Benchmark for C2H9B7Sb2 (Pna21)

Volume. Calculations give 10.93 Å³/atom with r²SCAN+rVV10. Experiment gives 11.20 Å³/atom (150 K, diffraction).